First-principles data

[r2SCAN] Ti3PtSi4 (space group Pm), -1.5% uniaxial strain along [001]: V/N = 14.7 Å³/atom
[LDA] monoclinic BaRuO3 (barium ruthenium trioxide) (space group #11): V/N = 13.2 Å³/atom; vs measured: BaRuO3 (R-3m): volume 13.78 Å³/atom (diffraction)
[r2SCAN+D3(BJ)] trigonal Cd5PbS3Se3 (space group #156): V/N = 28.3 Å³/atom
[r2SCAN] tetragonal Ba3V2O7 (space group #139), treated as non-magnetic: V/N = 13.7 Å³/atom
[revTPSS] Sc4RuAg3 (space group P4/mmm): V/N = 18.6 Å³/atom
[PET-OMat-S (machine-learned potential)] SnPbSSe (space group Pmmn): V/N = 27.5 Å³/atom
[BLYP] tetragonal LaMn2Si2C (space group #123), FM: V/N = 14.8 Å³/atom
[MACE-MPA-0 (machine-learned potential)] K5AuBi2 (space group R-3m): V/N = 39.2 Å³/atom
[r2SCAN] monoclinic InSbF6 (space group #12), +3% [100] uniaxial strain: V/N = 18.0 Å³/atom
[PBEsol] FeSi (space group Pm-3m): V/N = 10.2 Å³/atom
[vdW-DF3-opt2] VZnGa2 (space group I-4m2), +2.4% uniaxial strain along [001]: V/N = 14.5 Å³/atom
[mBEEF] cubic Ca2Pd6B (space group #225): V/N = 16.0 Å³/atom
[TM] orthorhombic Nb2RuIrO8 (space group #44), under biaxial strain of +1.5% in the (001) plane: V/N = 11.5 Å³/atom
[r2SCAN] Sn6GePb5 (space group P3m1): V/N = 36.8 Å³/atom
[PET-OMat-S (machine-learned potential)] L12-ordered Fe3Pt: V/N = 13.1 Å³/atom; vs measured: volume 14.49 Å³/atom (diffraction)
[r2SCAN+D3(BJ)] triclinic C14H16Cu2N8S4 (space group #2), at p = 1.5 GPa: V/N = 9.9 Å³/atom; vs measured: C14H16Cu2N8S4 (P-1) at ambient pressure: volume 11.05 Å³/atom (100 K, diffraction)
[PBEsol] SrCa3MgIn3 (space group R-3m), R-3m order with 50% unlike pairs: V/N = 28.9 Å³/atom
[PBEsol] monoclinic SnSeTe (space group #12), under biaxial strain of +0.5% in the (100) plane: V/N = 27.4 Å³/atom
[SCAN+rVV10] hexagonal GaAlTe2 (space group #187): V/N = 30.9 Å³/atom
[HSE06] orthorhombic Mg2VO3 (space group #71), +1% [010] uniaxial strain: V/N = 9.6 Å³/atom
[PBEsol] tetragonal Mn3Fe3PtNi (space group #99): V/N = 11.1 Å³/atom
[HSE06] monoclinic U2CoS5 (space group #15) (remark: doubtful): V/N = 19.8 Å³/atom
[OFR2] cubic Ag7Ge (space group #225): V/N = 16.8 Å³/atom
[PBEsol] hexagonal Sc3GeN2 (space group #194), at p = 3 GPa: V/N = 13.5 Å³/atom
[PET-OMat-S (machine-learned potential)] tetragonal Ge3SnSe2Te2 (space group #99), +1.6% [110] uniaxial strain: V/N = 27.4 Å³/atom
[vdW-DF-cx] rhombohedral graphite (C) (space group R-3m), at 2 GPa: V/N = 8.2 Å³/atom; vs measured: C (R-3m) at ambient pressure: volume 8.74 Å³/atom (diffraction)
[PBEsol] orthorhombic NbIr2Ru (space group #63): V/N = 14.5 Å³/atom
[rev-vdW-DF2] SiSSe (space group P21/c): V/N = 24.8 Å³/atom
[HSE06] cubic ScAl3N4 (space group #215): V/N = 11.4 Å³/atom
[PBEsol] tetragonal Na2MnSiSe4 (space group #81), under biaxial strain of +0.5% in the (100) plane: V/N = 25.5 Å³/atom
[r2SCAN] tetragonal HfCoGe2 (space group #129): V/N = 15.6 Å³/atom
[PBEsol] orthorhombic Nb3FeCu (space group #69), under biaxial strain of -2.25% in the (001) plane: V/N = 15.3 Å³/atom